Computed values

tetragonal GeZrO₄ (P4̄m2, tetragonal) by DFT (PBE) (remark: doubtful) -> hole mass (harmonic mean over directions) 1.633 m_e
Mo3P (I-42m), +1.6% uniaxial strain along [100], other dimensions held by DFT (PBEsol) -> density of states within about 0.4 eV of the Fermi level 0.702 states/eV per atom, energy relative to the unstrained cell 4.446 meV/atom, uniaxial stress, positive in tension 6.120 GPa
hexagonal iron thallium telluride (Fe₃TlTe₃) (P6₃/m, hexagonal), ε_[0001] = +2.4%, uniaxial by DFT (PBE) -> density of states within about 0.4 eV of the Fermi level 0.636 states/eV per atom, spin polarisation near the Fermi level 36.14 %, largest spin moment on one atom 2.192 μB, energy relative to the unstrained cell 2.482 meV/atom, uniaxial stress, positive in tension 1.565 GPa
monoclinic hafnium tungsten oxide (HfWO₅) (Pm, monoclinic), +1% (100) biaxial strain by DFT (PBE) -> lattice constant a 3.902 Å, lattice constant b 3.863 Å, lattice constant c 6.725 Å, density 7.368 g/cm³, mean distance to the nearest neighbour 1.911 Å, shortest distance from W to its first shell of neighbours 1.802 Å
alpha-Ti (P63/mmc) by PET-OMat-S (machine-learned potential) -> volume 17 Å³/atom [expt.: volume 17.66 Å³/atom (diffraction)]
orthorhombic AlB₃N₄ (Imm2, orthorhombic) by rev-vdW-DF2 -> electron effective mass 0.65 m_e
monoclinic ordered In₀.₅Al₀.₅GaO₃ (Cm, monoclinic), ε_[100] = +2.4%, uniaxial by DFT (r2SCAN) -> longest distance from In to its first shell of neighbours 2.046 Å, mean transverse strain -3.229 %
brookite TiO₂ (Pbca, orthorhombic), +1.5% (100) biaxial strain by SevenNet-0 (machine-learned potential) -> lowest optical phonon at the zone centre (negative if imaginary) 93.42 cm⁻¹
hexagonal In₂CdGeO₆ (P6̄m2, hexagonal), under 5 GPa by DFT (PBE) -> change in volume -4.431 %
tetragonal ordered Sr₀.₅Ca₀.₅TiO₃ (I4̄2m, tetragonal), +0.8% (001) biaxial strain by DFT (PBEsol) -> strain normal to the (001) plane -0.519 %
Li2AgIn (Fm-3m) by WC+SOC -> density of states within about 0.2 eV of the Fermi level 0.304 states/eV per atom, mean Fermi velocity 10.85 10⁵ m/s
CaCu5-type LaCo5 (P6/mmm) by revTPSS -> computed band gap 0.0 eV
SnZrS₂Se₂, two-dimensional structure, biaxial strain ε∥ = +0.5% by DFT (r2SCAN) -> ionization potential 6.6 eV
tetragonal SnHfSi₂O₈ (I4̄m2, tetragonal), -2.4% (001) biaxial strain by DFT (PBE) -> lattice constant a 6.450 Å, lattice constant c 6.157 Å, density 6.242 g/cm³, mean distance to the nearest neighbour 1.708 Å, shortest distance from Si to its first shell of neighbours 1.632 Å, longest distance from Si to its first shell of neighbours 1.640 Å
FeCoPd2 (Cmmm) by DFT (LDA) -> density of states within about 0.2 eV of the Fermi level 1.044 states/eV per atom, mean Fermi velocity 2.696 10⁵ m/s, spin polarisation near the Fermi level -72.95 %, largest spin moment on one atom 2.972 μB
orthorhombic RbKFBr (Pmmm, orthorhombic) by DFT (PBEsol) -> volume 27 Å³/atom
rock salt PbTe (Fm3̄m, cubic), +1% (001) biaxial strain by DFT (PBE) -> volume 36 Å³/atom [expt.: unstrained PbTe (Fm-3m): volume 29.18 Å³/atom (diffraction)]
monoclinic Ge₃Hf₃N₈ (Pm, monoclinic) by WC -> electron effective mass 0.44 m_e
rhombohedral CsO₃Cl (R3m, rhombohedral) by PBE+D3(BJ) -> volume 21 Å³/atom [expt.: volume 19.67 Å³/atom (298 K, diffraction)]
cubic calcium zinc selenide (Ca₃ZnSe₄) (Pm3̄m, cubic) by SevenNet-0 (machine-learned potential) -> shear modulus (Hill average) 25.21 GPa, Young's modulus (Hill average) 65.12 GPa, elastic constant C11 94.92 GPa, elastic constant C12 30.67 GPa, elastic constant C44 21.42 GPa, Poisson's ratio (Hill average) 0.292
orthorhombic iridium nickel oxide (Ir₃NiO₆) (Cmmm, orthorhombic) by DFT (r2SCAN) -> largest spin moment on one atom 1.640 μB
tetragonal BiSbO₄ (P4̄m2, tetragonal), under 15 GPa by DFT (PBEsol) -> volume 12 Å³/atom [expt.: BiSbO4 (C2/c) at ambient pressure: volume 12.86 Å³/atom (293 K, diffraction)]
TaVO4 (P2/m) by hybrid DFT (HSE06) (remark: not the ground state) -> largest spin moment on one atom 1.547 μB
trigonal indium gallium aluminum arsenide (In₂GaAl₃As₆) (P3m1, trigonal) by DFT (r2SCAN) -> shear modulus (Hill average) 37.70 GPa, Young's modulus (Hill average) 95.43 GPa, elastic constant C11 121.8 GPa, elastic constant C12 45.78 GPa, elastic constant C13 32.21 GPa